{"formula": "orthorhombic YInO₃", "sg": "Pnma", "case": "at 3 GPa", "xc": "DFT-r2SCAN", "remark": "without LO-TO splitting", "highest zone-center phonon frequency [cm⁻¹]": 642, "expt.": "YInO3 (P63cm) at ambient pressure: highest zone-centre phonon = 611 cm⁻¹ (powder, 295 K, Raman)"}